DFT results

ordered In0.75Al0.25N (No. 65) was studied in DFT-LDA, where its V/N equals 11 Å³ per atom. β-quartz silicon dioxide (-3% equibiaxial strain in (0001), other strain components zero) was studied in PET-OMat-S (machine-learned potential), where its total energy per atom referenced to zero strain equals 22.26 meV per atom and its mean in-plane stress σ_∥ (positive = tensile) equals -8.768 GPa. Within HSE, Ge2N2O (No. 36) is found to have a computed electronic band gap of 4.0 eV. Within SevenNet-l3i5 (machine-learned potential), strontium (Sr) (No. 229) is found to have a C11 of 8.17 GPa, a C12 of 15.74 GPa and a C44 of 14.25 GPa. Within GGA-PBEsol, FeCoPd (No. 156) is found to have a magnetization M of 1.6 μ_B/atom. WMoS2Se2 (Cm) was studied in PBE+D3(BJ), where its smallest first-neighbour distance of molybdenum equals 2.404 angstrom and its maximum first-shell Mo–neighbour separation r_max equals 2.529 angstrom. Within DFT-LDA, ordered AlAs0.5Sb0.5 (No. 115) (constrained to the Ga2AsSb lattice) is found to have a computed E_g (direct) of 0.617 eV. Within DFT-LDA, tellurium-I (+2.4% isotropic strain within the (0001) plane) (remark: without LO-TO splitting) is found to have a top zone-centre optical mode of 129 cm^-1. In the lab, unstrained Te (P3221) shows a highest zone-centre phonon of 141 cm⁻¹ (Raman at room temperature). germania (GeO2) (No. 205) was studied in GGA-PBEsol, where its bulk modulus equals 257 GPa. In the lab, GeO2 (argutite, P42/mnm) shows a bulk modulus of 258 GPa (isothermal). Within GGA-PBE, ScBiAl2O6 (R3) (+1.6% uniaxial strain along [1-100], other dimensions held) is found to have an electron effective mass of 0.65 m_0. Within GGA-PBE, LaGdV2O6 (P4/mmm) (remark: not the ground state) is found to have a maximum site-projected spin moment of 6.678 μ_B. Within GGA-PBE, Sn2HfGeN4 (No. 8) (+1.2% shear deformation between [100] and [010]) is found to have a total energy per atom referenced to zero strain of 0.329 meV per atom and a shearing stress of 0.557 GPa. rutile stannic oxide (+3.38% shear deformation between [100] and [001]) was studied in GGA-PBEsol, where its electron effective mass equals 0.18 m_0. In the lab, unstrained SnO2 (P42/mnm) shows an electron mass of 0.3 m_e (density-of-states). In2PAs (Cm) was studied in LAK, where its computed electronic band gap equals 1.0 eV. Within r²SCAN, cubic perovskite BiAlO3 (Pm-3m) (remark: doubtful: it includes the strain energy of another functional's geometry) is found to have a formation enthalpy of -2.2 eV atom⁻¹. Within GGA-PBEsol, Tc2Al (No. 139) (-0.75% strain applied along the [001] axis) is found to have a V/N of 14 Å³ per atom.